wurtzite Si$_{0.5}$Ge$_{0.5}$ (P6$_3$mc, #186) ([1-100] axis strained uniaxially by -2%) was studied in GFN1-xTB (tight binding) (remark: without LO-TO splitting), where its highest zone-center phonon frequency equals 343 cm⁻¹. Experiment gives Si0.5Ge0.5 (diamond-type random alloy, Fd-3m) a highest zone-centre phonon of 490 cm⁻¹ (film, 300 K, Raman scattering). Cd2 O6 Si1 Ti1 (Fm-3m, #225) was studied in MACE-MPA-0+D3(BJ) (machine-learned potential) (remark: without LO-TO splitting), where its highest zone-center phonon frequency equals 869 cm⁻¹. In5P3As2 (I-4m2) was studied in SevenNet-0 (machine-learned potential) (remark: without LO-TO splitting), where its highest zone-center phonon frequency equals 301 cm⁻¹. Within BLYP, antiperovskite Sc3BIn (Pm-3m) (remark: without LO-TO splitting) is found to have a highest zone-center phonon frequency of 420 cm⁻¹. ordered Sr$_{0.5}$Ca$_{0.5}$TiO$_3$ (I-42m, #121) (sheared by +1.5% between the [100] and [001] axes) was studied in PBEsol (remark: without LO-TO splitting), where its highest zone-center phonon frequency equals 817 cm⁻¹. Within PBE, B2 CsCl (+1.5% equibiaxial strain in (111), other strain components zero) (remark: without LO-TO splitting) is found to have a highest zone-center phonon frequency of 72 cm⁻¹. Experimentally, CsCl (Pm-3m) has a highest zone-centre phonon of 101 cm⁻¹ (film, far-infrared transmission). Within PBE, intermetallic RuNi (Pm-3m, #221) (remark: without LO-TO splitting) is found to have a highest zone-center phonon frequency of 225 cm⁻¹. wurtzite GaAs (biaxially strained by +3% in the (0001) plane) was studied in PBE+D3(BJ) (remark: without LO-TO splitting), where its highest zone-center phonon frequency equals 254 cm⁻¹. When GaAs (P63mc) is measured, the highest zone-centre phonon is 267 cm⁻¹ (nanostructure, Raman scattering at room temperature). Within r2SCAN, Cu2PbGeS4 (I-4) (+2.4% biaxial strain in the (001) plane, other dimensions held) (remark: without LO-TO splitting) is found to have a highest zone-center phonon frequency of 320 cm⁻¹. Within RPBE, ordered Ga$_{0.5}$Al$_{0.5}$Sb (P3m1, #156) (remark: without LO-TO splitting) is found to have a highest zone-center phonon frequency of 312 cm⁻¹. Within PET-OMat-S (machine-learned potential), tin tungsten oxide (SnWO$_5$) (Pm, #6) (remark: without LO-TO splitting) is found to have a highest zone-center phonon frequency of 839 cm⁻¹. Within PBE, ordered In$_{0.5}$Ga$_{0.5}$As (R3m, #160) (in the unit cell of InGaSb$_2$) (remark: without LO-TO splitting) is found to have a highest zone-center phonon frequency of 175 cm⁻¹. Within rigid-ion Morse (force field), Ge1 O4 Zr1 (P2$_1$/c, #14) (remark: without LO-TO splitting) is found to have a highest zone-center phonon frequency of 961 cm⁻¹. When Ge1 O4 Zr1 (I41/a) is measured, the highest zone-centre phonon is 802 cm⁻¹ (powder, Raman spectroscopy). Ge1 O4 W1 (Cmmm, #65) was studied in PBEsol (remark: without LO-TO splitting), where its highest zone-center phonon frequency equals 736 cm⁻¹. cubic perovskite BaZrO$_3$ was studied in PBEsol (remark: without LO-TO splitting), where its highest zone-center phonon frequency equals 500 cm⁻¹. In experiments on BaZrO3 (Pm-3m), the highest zone-centre phonon is 516 cm⁻¹ (cubic perovskite, single crystal, infrared reflectivity with Kramers-Kronig analysis). Within LDA, β-quartz GeO$_2$ (remark: without LO-TO splitting) is found to have a highest zone-center phonon frequency of 1028 cm⁻¹. Experiment gives GeO2 (rutile, P42/mnm) a highest zone-centre phonon of 870 cm⁻¹ (single crystal, B2g, Raman). zinc blende CuCl (F-43m, #216) was studied in PBE+D3(BJ) (remark: without LO-TO splitting), where its highest zone-center phonon frequency equals 165 cm⁻¹. Measurements on CuCl (F-43m) find a highest zone-centre phonon of 166 cm⁻¹ (4.2 K, inelastic neutron scattering). rutile-type FeF$_2$ ([001] axis strained uniaxially by +0.5%) was studied in PBE (remark: doubtful; without LO-TO splitting), where its highest zone-center phonon frequency equals 470 cm⁻¹. When unstrained FeF2 (P42/mnm) is measured, the highest zone-centre phonon is 494 cm⁻¹ (Raman). A two-dimensional (2D) nanosheet of Al2 B1 N3 was studied in PBE (remark: without LO-TO splitting), where its highest zone-center phonon frequency equals 1126 cm⁻¹. Within PBE, Ge3Si (R3m) (+1.2% shear strain between [0001] and [11-20]) (remark: without LO-TO splitting) is found to have a highest zone-center phonon frequency of 383 cm⁻¹. Within PBEsol, orthorhombic perovskite BaTiO$_3$ ([001] axis strained uniaxially by +0.75%) (remark: without LO-TO splitting) is found to have a highest zone-center phonon frequency of 529 cm⁻¹. Experiment gives unstrained BaTiO3 (Amm2) a highest zone-centre phonon of 532 cm⁻¹ (Raman scattering). Within r2SCAN, TiZnCu2S4 (I-42m) (remark: without LO-TO splitting) is found to have a highest zone-center phonon frequency of 411 cm⁻¹. Within PBE, titanium aluminum nitride (Ti$_2$AlN$_3$) (P6$_3$mc, #186) (in the unit cell of In$_2$AlN$_3$) (remark: without LO-TO splitting) is found to have a highest zone-center phonon frequency of 528 cm⁻¹. Within PBEsol, calcium zirconium titanium oxide (Ca$_3$ZrTi$_2$O$_9$) (P4/mmm, #123) (remark: without LO-TO splitting) is found to have a highest zone-center phonon frequency of 835 cm⁻¹.